Computed values

V$_2$CP$_2$ (C2/m, no. 12)
functional: rVV10
atomic volume: 11.9 Å^3/atom

HgNa$_2$SiTe$_4$ (I$\bar{4}$2m, no. 121)
functional: MS2
atomic volume: 35.1 Å^3/atom

titanium monoxide (P$\bar{6}$2m, no. 189), +4.5% (0001) biaxial strain
functional: r²SCAN
atomic volume: 10.9 Å^3/atom
lab value: unstrained TiO (Fm-3m): volume = 9.89 Å³/atom (diffraction)

K2HgSiS2Se2 (C2)
functional: LDA
atomic volume: 24.1 Å^3/atom

wolframite indium niobate
functional: SevenNet-l3i5+D3(BJ) (machine-learned potential)
atomic volume: 12.4 Å^3/atom
lab value: volume = 11.96 Å³/atom (diffraction)

diamond-cubic germanium (Fd$\bar{3}$m, no. 227), 3 GPa
functional: GGA-PBEsol
atomic volume: 21.9 Å^3/atom
lab value: Ge (Fd-3m) at ambient pressure: volume = 22.64 Å³/atom (298 K, diffraction)

CdMg$_2$O$_3$ (P$\bar{3}$m1, no. 164), +0.8% (10$\bar{1}$0) biaxial strain
functional: PET-MAD-S 1.6 (machine-learned potential)
atomic volume: 10.7 Å^3/atom

vacancy-ordered double perovskite rubidium hexachlorostannate, uniaxial strain ε = +2% along [001]
functional: MACE-MPA-0 (machine-learned potential)
atomic volume: 31.8 Å^3/atom
lab value: unstrained Rb2SnCl6 (Fm-3m): volume = 28.94 Å³/atom (diffraction)

ordered AlP$_{0.25}$As$_{0.5}$Sb$_{0.25}$ (R3m, no. 160), uniaxial strain ε = +3% along [0001]
functional: r²SCAN
atomic volume: 24.2 Å^3/atom

ordered Cu$_2$HgSi$_{0.5}$Ge$_{0.5}$S$_4$ (Pm, no. 6), uniaxial strain ε = +0.5% along [100]
functional: CHGNet 0.3.0 (machine-learned potential)
atomic volume: 20.1 Å^3/atom

AlSiCN (P3m1, no. 156)
functional: PBEsol+D3(BJ)
atomic volume: 10.3 Å^3/atom

Pt$_8$Zr (I4/mmm, no. 139)
functional: r2SCAN+SOC
atomic volume: 15.7 Å^3/atom